DFT results

When a (001) film of ScTiIr (about 8 Å thick (on the ordered crystal's own axes), with La for the outermost Sc) is calculated with HSEsol, the calculated band gap is 0.00 eV.
We ran HSE12s on a (111)-oriented film of La₆CSb₂ (≈12-Å-thick layer, indices in the ordered crystal's lattice basis) and found that its calculated band gap is 0.00 eV.
When the (0001) face of Ni₃In [P6₃/mmc, hexagonal] (10.4 Å slab) is calculated with r²SCAN, the calculated band gap is 0.00 eV. Experiment gives bulk Ni3In (P63/mmc) a band gap of 0 eV (a metal, no gap).
We ran HSE06 on the (001) surface of monoclinic GeO2 [P21/c] (9.6 Å film) and found that its calculated band gap is 4.01 eV. Experiment gives bulk GeO2 (rutile, P42/mnm) a band gap of 4.68 eV (10 K, optical absorption).
When tungsten(IV) telluride (WTe₂) [P6̄m2, hexagonal] is calculated with HISS+SOC, the calculated band gap is 0.95 eV. When WTe2 (1T' monolayer, Pmn21) is measured, the band gap is 0.06 eV (monolayer, film, doped, ARPES).
We ran PBEsol+DMFT on the (101̄0) face of La₃RhAl₃Sn₂ [P6̄2m, hexagonal] (6.4 Å slab) and found that its calculated band gap is 0.00 eV.
When the (010) face of germanium disulphide (GeS₂) [Fdd2, orthorhombic] (15.0 Å slab) is calculated with PBEsol, the calculated band gap is 1.65 eV. In experiments on bulk GeS2 (phase not stated), the band gap is 3.4 eV.
When the (001) face of La₄Zn₂O [I4/mmm, tetragonal] (14.6 Å slab) is calculated with PBEsol, the calculated band gap is 0.00 eV.